HfSSe (P-3m1) by PET-OMat-S+D3(BJ) (machine-learned potential) → C44 15.70 GPa
AgAl2Cu2 (No. 166) by PET-OMat-S (machine-learned potential) → G_Hill 37.67 GPa, modulus of elasticity (Hill average) 101.5 GPa, C11 150.5 GPa, C12 98.60 GPa, C13 70.79 GPa, C33 218.6 GPa
BaMn2HfO6 (R3) by DFT (PBE) → volumetric mass density 6.757 g/cm3, average nearest-neighbor distance ⟨d_NN⟩ 2.045 Å, cell length a 5.408 Å, lattice constant c 15.18 Å, mean first-shell distance at the Mn site 2.122 Å
chalcopyrite zinc silicon phosphide, fixed ZnGeP2 cell by RPBE → electron effective mass m* 0.33 m_0; vs experiment: unstrained ZnSiP2 (I-42d): electron mass = 0.11 m_e (300 K, Hall effect)
Al2TeSe, sheet by DFT (PBEsol) → E_f -0.5 eV per atom
Ir2P (Fm-3m) by AM05 → E_f -0.4 eV per atom
S4TaW (No. 187) by PBE+D3(BJ) → volume 18 Å³/atom
Al3AsIn2Sb4 (No. 44), fixed Ga2Al3AsSb4 cell by DFT (PBE) → average nearest-neighbor distance ⟨d_NN⟩ 2.617 Å, mean bond length between the In site and its 4 nearest neighbours 2.731 Å
Cl12Cs4HfTi (No. 166) by DFT (PBEsol) (remark: doubtful) → directionally averaged hole effective mass (harmonic mean) 2.022 m_0
OsPAs (Pmn21) by PET-MAD-S 1.6 (machine-learned potential) → E_f -0.4 eV per atom
CaMnSe3 (No. 87), (110)-plane biaxial strain: +1.5%, cell clamped out of plane by DFT (PBE) (remark: not the ground state; doubtful: the cell's symmetry or starting geometry may have kept it from a lower structure) → D(E) averaged from about 0.2 eV below to about 0.2 eV above E_F 0.339 states/eV per atom, maximum site-projected spin moment 3.058 μB, strain-induced change in total energy 3.657 meV per atom
AlAsGaP (No. 8) by LAK (remark: doubtful: it includes the strain energy of another functional's geometry) → E_f -0.6 eV per atom
titanium dioxide(B) (No. 12), uniaxially strained by +2% along [010], zero transverse strain by DFT (PBE) → calculated band gap E_g 2.6 eV; vs experiment: TiO2 (TiO2 (B), C2/m): band gap = 3.0 eV (n-type)
anti-NiAs-type niobium nitride, [0001] axis strained uniaxially by +0.8% by DFT (PBE) (remark: without LO-TO splitting) → highest-frequency Γ mode without LO–TO splitting 627 1/cm
HfO6Pb2Zr (No. 8) by revPBE (remark: doubtful: it includes the strain energy of another functional's geometry) → E_f -2.4 eV per atom
Cd2VAsO7 (C2/m) by DFT-LDA (remark: doubtful: the k-points may have missed a band edge, or a crossing of bands) → directionally averaged hole effective mass (harmonic mean) 1.819 m_0
BaO2Sr (No. 166), (0001)-plane biaxial strain: -4.5%, cell clamped out of plane by WC → electron effective mass m* 0.50 m_0
Fe2HfO6Pb (No. 146) by DFT (PBEsol) (remark: doubtful) → electron effective mass m* 7.04 m_0
Ge2SbScSe5 (No. 156) by PET-OMAD-S (machine-learned potential) (remark: doubtful: it includes the strain energy of another functional's geometry) → E_f -0.6 eV per atom
H6O6ScY (No. 174) by MACE-MPA-0 (machine-learned potential) (remark: doubtful: the cell is unstable against strain in DFT) → bulk modulus B 75 GPa
PdPtSi (No. 216), (001)-plane biaxial strain: +3%, cell clamped out of plane by DFT (PBEsol) → D(E) averaged from about 0.2 eV below to about 0.2 eV above E_F 0.439 states/eV per atom, average Fermi velocity 6.863 10⁵ m/s, average in-plane stress (tensile positive) 10.93 GPa
silica (No. 198) by PBE+D3(BJ) → calculated minimum direct band gap 7.089 eV; vs experiment: SiO2 (P42/mnm): optical gap = 8.75 eV (single crystal, 290 K, optical absorption threshold)
FeNi2Pt3 (No. 47) by DFT (PBE) → E_f -0.2 eV per atom
AlB2P3 (No. 187) by PBE+D3(BJ) → volumetric mass density 2.549 g/cm3, average nearest-neighbor distance ⟨d_NN⟩ 2.006 Å, cell length a 3.225 Å, lattice constant c 20.47 Å, mean bond length between the P site and its 3 nearest neighbours 2.035 Å
rhodium by DFT (PBE) → volumetric mass density 12.15 g/cm3, average nearest-neighbor distance ⟨d_NN⟩ 2.709 Å, cell length a 3.831 Å, mean bond length between the Rh site and its 12 nearest neighbours 2.709 Å; vs experiment: density = 12.4 g/cm³ (fcc, 293 K), a = 3.803 Å (fcc, 293 K)
C3GeSi3Sn (No. 156), under biaxial strain of +2% in the (0001) plane by rev-vdW-DF2 → D(E) averaged from about 0.4 eV below to about 0.4 eV above E_F 0.126 states/eV per atom, strain-induced change in total energy 11.26 meV per atom, average in-plane stress (tensile positive) 6.246 GPa
novgorodovaite (CaCH2O3Cl), under biaxial strain of -0.5% in the (001) plane by r2SCAN meta-GGA → longest center-to-vertex distance in the Ca coordination polyhedron 2.488 Å, out-of-plane strain normal to (001) 0.382 %
Ge2IrNi (No. 11) by r²SCAN+rVV10 → D(E) averaged from about 0.2 eV below to about 0.2 eV above E_F 0.243 states/eV per atom
SiPdGe (P4/nmm) by PET-OMAD-S (machine-learned potential) → E_f -0.2 eV per atom
6H-germanium carbide, initialized in the P63mc phase by PET-MAD-S 1.6 (machine-learned potential) (remark: doubtful: it includes the strain energy of another functional's geometry) → E_f 0.3 eV per atom
C6Si5Sn (No. 8) by SevenNet-l3i5 (machine-learned potential) → frequency of the lowest Γ-point optical mode (negative values denote imaginary frequencies) 173.4 1/cm
HfN4Ti3 (No. 65), under biaxial strain of +2% in the (100) plane by GFN1-xTB (tight binding) → volume 10 Å³/atom